{"compound": "W2Gd2O9", "space_group": "P2_1/c", "method": "Boltzmann equation in r2SCAN", "proportion of κL due to wave-like phonon tunnelling at 300 K (Boltzmann equation, r2SCAN) [%]": 21.27, "mean phonon Γ/ω at 300 K (r2SCAN BTE) [%]": 2.53}
{"compound": "chalcopyrite SnCdP2", "method": "Boltzmann equation in r2SCAN", "proportion of κL due to wave-like phonon tunnelling at 300 K (Boltzmann equation, r2SCAN) [%]": 0.60, "ratio of κL in the most conductive direction to that in the least conductive at 300 K (Boltzmann transport, r²SCAN)": 1.04, "lowest principal lattice thermal conductivity at 300 K from the phonon Boltzmann equation with r2SCAN force constants [W/(m K)]": 16.93, "mean phonon Γ/ω at 300 K (r2SCAN BTE) [%]": 0.48, "average κL at 300 K (BTE, r2SCAN) [W/(m K)]": 17.17, "measured": "thermal conductivity 14 W/(m K) (chalcopyrite, 300 K)"}
{"compound": "AlMgLiF6", "space_group": "P321", "method": "Boltzmann equation in r2SCAN+rVV10", "proportion of κL due to wave-like phonon tunnelling at 300 K (Boltzmann equation, r2SCAN) [%]": 14.83, "ratio of κL in the most conductive direction to that in the least conductive at 300 K (Boltzmann transport, r²SCAN)": 1.02, "lowest principal lattice thermal conductivity at 300 K from the phonon Boltzmann equation with r2SCAN force constants [W/(m K)]": 6.14, "mean phonon Γ/ω at 300 K (r2SCAN BTE) [%]": 1.84, "isotropically averaged lattice contribution to the thermal conductivity at 300 K (vdW-corrected r2SCAN) [W/(m K)]": 6.19}
{"compound": "zinc blende BePo", "space_group": "F-43m", "method": "Boltzmann equation in r2SCAN+rVV10", "proportion of κL due to wave-like phonon tunnelling at 300 K (Boltzmann equation, r2SCAN) [%]": 0.25, "ratio of κL in the most conductive direction to that in the least conductive at 300 K (Boltzmann transport, r²SCAN)": 1.00, "lowest principal lattice thermal conductivity at 300 K from the phonon Boltzmann equation with r2SCAN force constants [W/(m K)]": 53.77, "mean phonon Γ/ω at 300 K (r2SCAN BTE) [%]": 0.54, "average κL at 300 K (BTE, r2SCAN) [W/(m K)]": 53.77}
{"compound": "Cu2CaO4", "space_group": "I4_1/a", "method": "Boltzmann equation in r2SCAN", "proportion of κL due to wave-like phonon tunnelling at 300 K (Boltzmann equation, r2SCAN) [%]": 1.96, "ratio of the largest to the smallest principal lattice thermal conductivity at 300 K calculated with r2SCAN": 1.33, "minimum over directions of the r2SCAN lattice thermal conductivity (LTC) at 300 K [W/(m K)]": 15.01, "mean relative phonon linewidth at 300 K (r2SCAN) [%]": 1.0, "average κL at 300 K (BTE, r2SCAN) [W/(m K)]": 16.67}
{"compound": "Sr5P8", "space_group": "C2/m", "method": "Boltzmann equation in r2SCAN", "proportion of κL due to wave-like phonon tunnelling at 300 K (Boltzmann equation, r2SCAN) [%]": 5.04, "ratio of κL in the most conductive direction to that in the least conductive at 300 K (Boltzmann transport, r²SCAN)": 1.19, "lowest principal lattice thermal conductivity at 300 K from the phonon Boltzmann equation with r2SCAN force constants [W/(m K)]": 2.42, "mean phonon Γ/ω at 300 K (r2SCAN BTE) [%]": 2.02, "average κL at 300 K (BTE, r2SCAN) [W/(m K)]": 2.61}
{"compound": "FeCaO4", "space_group": "I4_1/a", "method": "Boltzmann equation in r2SCAN", "proportion of κL due to wave-like phonon tunnelling at 300 K (Boltzmann equation, r2SCAN) [%]": 13.39, "mean relative phonon linewidth at 300 K (r2SCAN) [%]": 2.8}
{"compound": "BeMgTe2", "space_group": "I-42d", "method": "Boltzmann equation in r2SCAN", "proportion of κL due to wave-like phonon tunnelling at 300 K (Boltzmann equation, r2SCAN) [%]": 0.71, "ratio of κL in the most conductive direction to that in the least conductive at 300 K (Boltzmann transport, r²SCAN)": 1.15, "lowest principal lattice thermal conductivity at 300 K from the phonon Boltzmann equation with r2SCAN force constants [W/(m K)]": 14.61, "mean phonon Γ/ω at 300 K (r2SCAN BTE) [%]": 0.50, "average κL at 300 K (BTE, r2SCAN) [W/(m K)]": 16.02, "r2SCAN orientationally averaged lattice thermal conductivity κ_lat for 20 nm grains at 300 K [W/(m K)]": 3.09}
{"compound": "ScSbS3", "space_group": "P2_1/m", "method": "Boltzmann equation in r2SCAN+rVV10", "proportion of κL due to wave-like phonon tunnelling at 300 K (Boltzmann equation, r2SCAN) [%]": 3.67, "ratio of κL in the most conductive direction to that in the least conductive at 300 K (Boltzmann transport, r²SCAN)": 6.65, "κ_lat along the lowest-conductivity axis (T = 300 K, r2SCAN+rVV10) [W/(m K)]": 1.31, "mean fractional phonon linewidth ⟨Γ/ω⟩ at T = 300 K from vdW-corrected r²SCAN [%]": 1.7, "average κL at 300 K (BTE, r2SCAN) [W/(m K)]": 5.21}
{"compound": "Sn2TeS2", "space_group": "Ama2", "method": "Boltzmann equation in r2SCAN+rVV10", "proportion of κL due to wave-like phonon tunnelling at 300 K (Boltzmann equation, r2SCAN) [%]": 26.32, "mean phonon Γ/ω at 300 K (r2SCAN BTE) [%]": 7.32}
{"compound": "brownmillerite-type Al2Ca2O5", "method": "Boltzmann equation in r2SCAN", "proportion of κL due to wave-like phonon tunnelling at 300 K (Boltzmann equation, r2SCAN) [%]": 16.16, "ratio of κL in the most conductive direction to that in the least conductive at 300 K (Boltzmann transport, r²SCAN)": 1.34, "lowest principal lattice thermal conductivity at 300 K from the phonon Boltzmann equation with r2SCAN force constants [W/(m K)]": 4.64, "mean relative phonon linewidth at 300 K (r2SCAN) [%]": 3.7, "average κL at 300 K (BTE, r2SCAN) [W/(m K)]": 5.46}
{"compound": "CdHgMg2Se4", "space_group": "I-42m", "method": "Boltzmann equation in r2SCAN", "proportion of κL due to wave-like phonon tunnelling at 300 K (Boltzmann equation, r2SCAN) [%]": 4.44, "ratio of κL in the most conductive direction to that in the least conductive at 300 K (Boltzmann transport, r²SCAN)": 1.68, "lowest principal lattice thermal conductivity at 300 K from the phonon Boltzmann equation with r2SCAN force constants [W/(m K)]": 1.50, "mean phonon Γ/ω at 300 K (r2SCAN BTE) [%]": 2.25, "r²SCAN-calculated mean κph at 300 K [W/(m K)]": 2.19}
{"compound": "ScTe2", "space_group": "Immm", "method": "Boltzmann equation in r2SCAN+rVV10", "proportion of κL due to wave-like phonon tunnelling at 300 K (Boltzmann equation, r2SCAN) [%]": 4.62, "mean phonon Γ/ω at 300 K (r2SCAN BTE) [%]": 3.01}
{"compound": "GaBiS3", "space_group": "P2_1/m", "method": "Boltzmann equation in r2SCAN+rVV10", "proportion of κL due to wave-like phonon tunnelling at 300 K (Boltzmann equation, r2SCAN) [%]": 4.06, "ratio of κL in the most conductive direction to that in the least conductive at 300 K (Boltzmann transport, r²SCAN)": 6.72, "mean phonon Γ/ω at 300 K (r2SCAN BTE) [%]": 2.77, "average κL at 300 K (BTE, r2SCAN) [W/(m K)]": 3.17}
{"compound": "LiGe3SbTe5", "space_group": "R3m", "method": "Boltzmann equation in r2SCAN", "proportion of κL due to wave-like phonon tunnelling at 300 K (Boltzmann equation, r2SCAN) [%]": 27.79, "ratio of κL in the most conductive direction to that in the least conductive at 300 K (Boltzmann transport, r²SCAN)": 3.26, "minimum over directions of the r2SCAN lattice thermal conductivity (LTC) at 300 K [W/(m K)]": 0.342, "mean phonon Γ/ω at 300 K (r2SCAN BTE) [%]": 7.24, "average κL at 300 K (BTE, r2SCAN) [W/(m K)]": 0.86}
{"compound": "AlGaCu2Se4", "space_group": "I-4", "method": "Boltzmann equation in r2SCAN", "proportion of κL due to wave-like phonon tunnelling at 300 K (Boltzmann equation, r2SCAN) [%]": 1.45, "ratio of κL in the most conductive direction to that in the least conductive at 300 K (Boltzmann transport, r²SCAN)": 1.01, "lowest principal lattice thermal conductivity at 300 K from the phonon Boltzmann equation with r2SCAN force constants [W/(m K)]": 6.78, "mean phonon Γ/ω at 300 K (r2SCAN BTE) [%]": 1.73, "average κL at 300 K (BTE, r2SCAN) [W/(m K)]": 6.80}
{"compound": "Zn2CdMgSe4", "space_group": "I-42m", "method": "Boltzmann equation in r2SCAN+rVV10", "proportion of κL due to wave-like phonon tunnelling at 300 K (Boltzmann equation, r2SCAN) [%]": 1.52, "κL,max/κL,min (r2SCAN+vdW, 300 K)": 1.11, "κ_lat along the lowest-conductivity axis (T = 300 K, r2SCAN+rVV10) [W/(m K)]": 6.58, "mean fractional phonon linewidth ⟨Γ/ω⟩ at T = 300 K from vdW-corrected r²SCAN [%]": 1.1, "average κL at 300 K (BTE, r2SCAN) [W/(m K)]": 7.07}
{"compound": "Al2Ge4O11", "space_group": "P-1", "method": "Boltzmann equation in r2SCAN+rVV10", "proportion of κL due to wave-like phonon tunnelling at 300 K (Boltzmann equation, r2SCAN) [%]": 7.00, "ratio of κL in the most conductive direction to that in the least conductive at 300 K (Boltzmann transport, r²SCAN)": 4.35, "lowest principal lattice thermal conductivity at 300 K from the phonon Boltzmann equation with r2SCAN force constants [W/(m K)]": 2.46, "mean phonon Γ/ω at 300 K (r2SCAN BTE) [%]": 2.00, "isotropically averaged lattice contribution to the thermal conductivity at 300 K (vdW-corrected r2SCAN) [W/(m K)]": 6.51}
{"compound": "chalcopyrite MgSiP2", "space_group": "I-42d", "method": "Boltzmann equation in r2SCAN", "proportion of κL due to wave-like phonon tunnelling at 300 K (Boltzmann equation, r2SCAN) [%]": 0.86, "ratio of κL in the most conductive direction to that in the least conductive at 300 K (Boltzmann transport, r²SCAN)": 1.02, "lowest principal lattice thermal conductivity at 300 K from the phonon Boltzmann equation with r2SCAN force constants [W/(m K)]": 26.03, "mean phonon Γ/ω at 300 K (r2SCAN BTE) [%]": 0.58, "average κL at 300 K (BTE, r2SCAN) [W/(m K)]": 26.44, "r2SCAN orientationally averaged lattice thermal conductivity κ_lat for 20 nm grains at 300 K [W/(m K)]": 5.7}
{"compound": "BaSi4O9", "space_group": "P321", "method": "Boltzmann equation in r2SCAN", "proportion of κL due to wave-like phonon tunnelling at 300 K (Boltzmann equation, r2SCAN) [%]": 10.00, "mean relative phonon linewidth at 300 K (r2SCAN) [%]": 0.8}
{"compound": "In2AgAsTe2", "space_group": "I-4m2", "method": "Boltzmann equation in r2SCAN", "proportion of κL due to wave-like phonon tunnelling at 300 K (Boltzmann equation, r2SCAN) [%]": 2.90, "mean phonon Γ/ω at 300 K (r2SCAN BTE) [%]": 3.19}
{"compound": "Sb2SeBr", "space_group": "R-3m", "method": "Boltzmann equation in r2SCAN+rVV10", "proportion of κL due to wave-like phonon tunnelling at 300 K (Boltzmann equation, r2SCAN) [%]": 10.17, "ratio of κL in the most conductive direction to that in the least conductive at 300 K (Boltzmann transport, r²SCAN)": 5.36, "lowest principal lattice thermal conductivity at 300 K from the phonon Boltzmann equation with r2SCAN force constants [W/(m K)]": 0.38, "mean phonon Γ/ω at 300 K (r2SCAN BTE) [%]": 6.26, "isotropically averaged lattice contribution to the thermal conductivity at 300 K (vdW-corrected r2SCAN) [W/(m K)]": 1.5}
{"compound": "FeNdO3 perovskite", "method": "Boltzmann equation in r2SCAN", "proportion of κL due to wave-like phonon tunnelling at 300 K (Boltzmann equation, r2SCAN) [%]": 10.15, "mean phonon Γ/ω at 300 K (r2SCAN BTE) [%]": 2.96}
{"compound": "CdP2", "space_group": "I4_122", "method": "Boltzmann equation in r2SCAN+rVV10", "proportion of κL due to wave-like phonon tunnelling at 300 K (Boltzmann equation, r2SCAN) [%]": 1.30, "ratio of κL in the most conductive direction to that in the least conductive at 300 K (Boltzmann transport, r²SCAN)": 1.67, "lowest principal lattice thermal conductivity at 300 K from the phonon Boltzmann equation with r2SCAN force constants [W/(m K)]": 4.54, "mean phonon Γ/ω at 300 K (r2SCAN BTE) [%]": 1.52, "average κL at 300 K (BTE, r2SCAN) [W/(m K)]": 5.56, "measured": "CdP2 (P43212): thermal conductivity 15 W/(m K) (single crystal, 300 K)"}